We ran DFT (PBE) on Ti₂Fe₃Ga in No. 194 (using the Zr₂Fe₃Ga cell parameters) (remark: doubtful) and found that its density of states within about 0.4 eV of the Fermi level is 0.819 states/eV per atom, its spin polarisation near the Fermi level is -5.58 % and its largest spin moment on one atom is 1.912 μB.
When Al₃V₃As₈ in No. 146 is calculated with DFT (PBE), the density of states within about 0.4 eV of the Fermi level is 0.474 states/eV per atom, the spin polarisation near the Fermi level is 82.44 % and the largest spin moment on one atom is 2.586 μB.
When PbMg₂I₆ in No. 160 (-2.4% axial strain along [0001] at fixed cross-section) is calculated with PBE+D3(BJ), the calculated smallest direct gap is 2.708 eV.
We ran DFT (PBEsol) on Mo₃CrN₄ in No. 187 ((0001) in-plane biaxial strain of +1.6%) and found that its density of states within about 0.2 eV of the Fermi level is 0.535 states/eV per atom, its energy relative to the unstrained cell is 10.77 meV/atom and its mean in-plane stress, positive in tension is 10.92 GPa.
We ran PET-OMat-S (machine-learned potential) on SrMgO₂ in No. 62 and found that its lowest optical phonon at the zone centre (negative if imaginary) is 80.02 cm⁻¹.
We ran DFT (LDA) on Ba₂ZrSnO₆ in No. 123 and found that its energy of formation is -3.2 eV per atom.
We ran optB86b-vdW on BaHg in No. 221 ((001) biaxial strain, ε_∥ = +2%, ε_⊥ = 0) (remark: doubtful) and found that its energy relative to the unstrained cell is 5.180 meV/atom.
When Ba₂TaIrO₆ in No. 123 ((001) in-plane biaxial strain of +1.5%) is calculated with DFT (PBEsol), the volume is 14 Å³ per atom.
We ran PET-OMat-S (machine-learned potential) on Ni3MgO4 in Pm-3n and found that its bulk modulus is 158 GPa.
We ran DFT (LDA) on PbSi₅C₅Sn in No. 156 (pressure: 1 GPa) (remark: doubtful) and found that its density of states within about 0.4 eV of the Fermi level is 0.125 states/eV per atom.
When TiSi₄C₅ in No. 160 (pressure: 2 GPa) is calculated with GFN1-xTB (tight binding), the hole mass (harmonic mean over directions) is 1.180 m_e.
We ran PET-MAD-S 1.6 (machine-learned potential) on carbon dioxide (CO₂) in No. 136 (pressure: 4.5 GPa) and found that its volume is 9 Å³ per atom. Experiment gives CO2 (Pa-3) at ambient pressure a volume of 14.82 Å³/atom (150 K, diffraction).